Within r2SCAN, cubic YbLiSb (F-43m, cubic) is found to have an energy of formation of -0.87 eV per atom. Ca2MnAlO5 (Pnma) was studied in r²SCAN+U (remark: the magnetic order is undecided), where its net moment equals 0.44 μB per atom. CeMn2Si2 (I4/mmm) was studied in PBE, where its largest atomic moment equals 1.82 μB, its magnetisation equals 0.00 T, its size of the spin polarisation at Fermi level equals 0.0 % and its lead of parallel spins over the best other order equals -14 meV per magnetic atom. LaIBr (P63mc) was studied in r²SCAN+rVV10, where its net moment equals 0.00 μB per atom. Within r²SCAN+rVV10, triclinic Li3VO4·8H2O (P1, triclinic) is found to have a density of 1.70 g/cm³, an energy above competing phases of -2 meV/atom and a cohesive energy of 3.99 eV/atom. Within PBE, rhombohedral GdOF (gadolinium oxyfluoride) (R-3m, rhombohedral) is found to have a volume of 14.2 Å³ per atom. orthorhombic W3Te2Se4 (Cmcm, orthorhombic) was studied in r²SCAN+rVV10, where its net moment equals 0.00 μB per atom. tetragonal TlY (P4/mmm, tetragonal) was studied in r2SCAN, where its volume equals 26.9 Å³ per atom. As measured, TlY (Pm-3m) has a volume of 26.39 Å³/atom (diffraction). Within r2SCAN, HfGeF8 (C2/c) is found to have a net moment of 0.00 μB per atom. orthorhombic IrMnZr2Si2 (Pmc2_1, orthorhombic) was studied in r2SCAN, where its net moment equals 0.00 μB per atom. Within HSE06, tetragonal Cs2UO4 (cesium uranate) (I4/mmm, tetragonal) is found to have a net moment of 0.00 μB per atom. orthorhombic FeNa5O3 (Ama2, orthorhombic) was studied in r2SCAN, where its density equals 2.68 g/cm³, its energy above competing phases equals 60 meV/atom and its cohesive energy equals 3.34 eV/atom. orthorhombic CdCaSrSb2 (Cmc2_1, orthorhombic) was studied in r²SCAN+rVV10, where its net moment equals 0.00 μB per atom. Within r2SCAN, tetragonal VLiH2 (P4/mmm, tetragonal) (non-spin-polarized) is found to have an energy of formation of 0.10 eV per atom. Within r2SCAN, orthorhombic AlFe2Y3Si2 (Cmcm, orthorhombic) is found to have a density of 4.85 g/cm³, an energy above competing phases of 117 meV/atom, a cohesive energy of 4.81 eV/atom and a states at Fermi level of 0.66 per eV per atom. Within r²SCAN+rVV10, orthorhombic MgSr2P2 (Cmc2_1, orthorhombic) is found to have a volume of 26.6 Å³ per atom.